Computed values

Ra3As2S8 (R-3c) by r2SCAN+rVV10 => net spin moment 0.00 μ_B/atom
Sr2Sc2(B2O5)(BO3)2 (P-1) by evGW0 => calculated band-gap energy 8.29 eV
LuAuO2 (R-3m) by r2SCAN => ΔEf -2.40 eV atom⁻¹
LiFeCrF6 (P42nm) by r2SCAN+U => density ρ 3.80 g/cc, ΔE vs. competing phases -16 meV per atom
defect chalcopyrite ZnGa2Se4 (I-4) by HSEsol => calculated Eg^dir 2.50 eV, density ρ 5.26 g/cc, ΔE vs. competing phases -28 meV per atom; vs expt.: band gap 2.2 eV (defect chalcopyrite, 298 K, approximate), density 5.21 g/cm³ (defect chalcopyrite, structure uncertain)
Na2Fe3Ni9As7 (P-6), double counting: fixed, kelvin: 600 by PBEsol+DMFT at 600 K with a fixed double counting, paramagnetic => band gap of the paramagnetic state from DMFT 0.0 eV, DMFT mass enhancement 1.8, DMFT-calculated electronic heat capacity coefficient per f.u. 55.1 mJ/(mol K²), largest screened local moment along one axis from paramagnetic DMFT 0.9 μ_B, largest equal-time local moment along one axis in DMFT 2.01 μ_B
TaWB2 (Pnma) by PBE => V/N 10.9 Å3/atom
Zr6FeAl2 (P-62m) by r2SCAN => density ρ 5.98 g/cc, ΔE vs. competing phases 40 meV per atom, energy of cohesion 5.38 eV atom⁻¹, total DOS at the Fermi energy 0.98 per eV per atom
Ba3SrAl8O16 (P312) by r2SCAN => density ρ 3.93 g/cc, ΔE vs. competing phases 22 meV per atom, energy of cohesion 6.24 eV atom⁻¹
Mg3BeSe4 (P-43m) by HSE06 => calculated band-gap energy 3.67 eV
TlCuThSe3 (Cmcm) by DD-r2SCANH with spin-orbit coupling => calculated band-gap energy 2.69 eV
rubidium hexafluoronickelate(IV) (Rb2NiF6) (P-3m1) by r2SCAN => density ρ 4.15 g/cc, ΔE vs. competing phases 16 meV per atom, energy of cohesion 3.75 eV atom⁻¹
V4W3Os5 (P4/mmm) by r2SCAN => net spin moment 0.00 μ_B/atom
TlAgTe2 (I-42d) by HSE06 => ΔEf -0.21 eV atom⁻¹; vs expt.: TlAgTe2 (phase not stated): formation enthalpy -62.1 kJ/mol (298 K, EMF)
Tl4MnS3 (P3m1) by r2SCAN => EFM − E_min (minimum over collinear and non-collinear orders) 223 meV per magnetic atom
cubic perovskite barium ruthenate (Pm-3m), NSP calculation by r2SCAN => modulus of rigidity 35.2 GPa, Young's modulus 99.4 GPa
TaNi2Ir (Cmcm) by r2SCAN => calculated band-gap energy 0.00 eV
LaNi4Si (Cmmm) by PBE => ΔEf -0.54 eV atom⁻¹
Cs3TeI (R3c) by r2SCAN => V/N 68.9 Å3/atom
palladium disulfide (PdS2) (Cc) by r2SCAN+rVV10 => net spin moment 0.00 μ_B/atom
phosphorus sesquisulfide (P4S3) (R3m) by diffusion Monte Carlo on cohesion (with LDA's fixed nodes, against r2SCAN+rVV10) => DMC correction to the cohesive energy -0.22 eV atom⁻¹
TlF (Cmcm) by PBE => V/N 24.4 Å3/atom; vs expt.: TlF (Pma2): volume 20.52 Å³/atom (diffraction)
AgI2 (R-3m) by r2SCAN+rVV10 => ΔEf -0.15 eV atom⁻¹
CaReSiO5 (C2/c) by r2SCAN => net spin moment 0.00 μ_B/atom